compound	symmetry	case	functional	remark	calculated Eg [eV]	observed
thallium indium sulfide-II	-	-	PBEsol	-	0.3	TlInS2 (C2/c): band gap 2.2 eV (indirect)
pyrochroite H2MnO2	#164	free-standing 2D crystal, 1 layer	rev-vdW-DF2	not the ground state; doubtful: the gap is so narrow that the bands may be crossed or inverted	0.0	-
PtS4Sn	#10	free-standing 2D crystal, 2 layers	HSE06	-	2.1	-
TaSbNbAsO10	Amm2	-	LDA	-	2.4	-
GaIn4P5(11-20) slab	#160	8.2 Å film	HSE06+D3(BJ)-ATM	-	2.0	bulk Ga0.2In0.8P (alloy, F-43m): band gap 1.54 eV (single crystal, 300 K, direct, absorption)
AgAl(0001) slab	#166	9.0 Å film	r²SCAN	-	0.0	-
MgO2Zn(001) slab	#141	4.3 Å film	PBE0@PBE	-	3.7	Mg0.5Zn0.5O (alloy): band gap 4.5 eV (film, metastable solid solution)
AsGa2In2P3	#35	-	r²SCAN	-	1.0	-
HfSnTe4	P2/m	-	LDA	-	0.0	-
yttrium oxide chloride(101) slab	#129	9.9 Å film	PBE	-	4.4	-
GePd3Si3Ti	#6	-	LDA	-	0.0	-
gamma′-Co3Ti	-	-	PBEsol	-	0.0	-
GeSb2Te4	R3m	-	HSE03	-	0.3	-
Sc2TiSiO7	Cm	-	PBE	-	4.0	-
Bi2Sb2As3Br3	Cm	-	LDA	-	0.0	-
AgLiNbO6Ta	#146	-	HSE06@PBE	-	4.1	-
wurtzite InP	P63mc	-	GLLB-SC	-	1.3	InP (wurtzite, P63mc): band gap 1.49 eV (nanostructure, 10 K, transient Rayleigh scattering)
Cd2PCl	P3m1	(11-20) surface, 6.5 Å film	HSE06	-	2.0	-
GaMn3	#187	-	LDA	-	0.0	GaMn3 (tetragonal DO22, I4/mmm): band gap 0 eV (a metal, no gap)
C3Si	#9	-	SCAN	-	1.7	-
TiSnS4	-	(110) film, about 8 Å thick (on the ordered crystal's own axes), with Te for the outermost S	LDA	doubtful: the gap is so narrow that the bands may be crossed or inverted	0.1	-
HfO2	P42/nmc	-	HSE03	-	6.1	HfO2 (monoclinic, P21/c): band gap 5.7 eV
Cs3KSe6	Cm	-	PBE	-	0.7	-
GaInSSe	#160	free-standing 2D crystal, 2 layers	PBE+D3(BJ)	-	1.1	-
FePdSi2Zr	#119	-	PBEsol	-	0.0	-
InSb3Se2Te4	Pm	-	r²SCAN+D4	doubtful: so small a gap may close between the k-points	0.0	-
L10 AuCu	P4/mmm	(110) surface, 6.0 Å film	WC	-	0.0	-
MgFeClBr3	-	sheet	PBEsol	doubtful	0.0	-
tetragonal lanthanum orthoniobate(001) slab	-	8.6 Å film	PBE0@PBE	-	6.7	LaNbO4 (C2/c): optical gap 4.35 eV (from a fit that allows for excitons, at an unstated temperature, by diffuse reflectance, on a powder)
NbMoAs2	Imm2	(100) surface, 10.0 Å film	PBE	-	0.0	-
BST 50/50	#44	-	PW91	-	2.1	Ba0.5Sr0.5TiO3 (alloy, Pm-3m): optical gap 3.96 eV (film)
Co2Fe3Ni(11-20) slab	#164	8.0 Å film	r²SCAN+rVV10	-	0.0	-